First-principles data

| Crystal | Symmetry | System | Functional | Result | experimental value |
|---|---|---|---|---|---|
| Sr6CaSn(BO3)6 | R-3 | interstitial Zn | r²SCAN, against HSE06's band edges | E_C − E_D 2.51 eV; deepest defect level measured from the nearest band edge 2.51 eV | - |
| triclinic Hg19As10Br18 | P-1, triclinic | - | HSE | calculated minimum direct band gap 1.91 eV; calculated band-gap energy (incl. SOC) 1.82 eV | - |
| monoclinic ZnSr2Si | P21/m, monoclinic | - | r²SCAN | formation energy from the elements -0.39 eV/atom | - |
| monoclinic PdCd24Hg7Te32 | P2, monoclinic | - | r²SCAN+rVV10 | magnetic moment 0.00 μB per atom | - |
| tetragonal Mn2LaSi2 | I4/mmm, tetragonal | - | r²SCAN | atomic volume 18.5 Å3/atom | volume 17.96 Å³/atom (diffraction) |
| C8O4Se2 | Pnnm | (100) surface | r²SCAN+rVV10 | surface energy σ 0.16 J/m² | - |
| Y4RhAg | F-43m | - | r²SCAN | magnetic moment 0.00 μB per atom | - |
| Cu5Ge | R32 | - | GGA-PBEsol | formation energy from the elements -0.03 eV/atom | - |
| trigonal Ta2BaO6 | P-31m, trigonal | - | r²SCAN0 | atomic volume 15.5 Å3/atom | - |
| CaF2-type Ga2Pt | - | - | r²SCAN | rigidity modulus 24 GPa; Young's modulus 69 GPa | - |
| orthorhombic IrNb5 | Cmmm, orthorhombic | - | r²SCAN | magnetic moment 0.00 μB per atom | - |
| UPt2Zn4 | P42/mnm | (301) surface | r²SCAN | work function Φ 3.73 eV | - |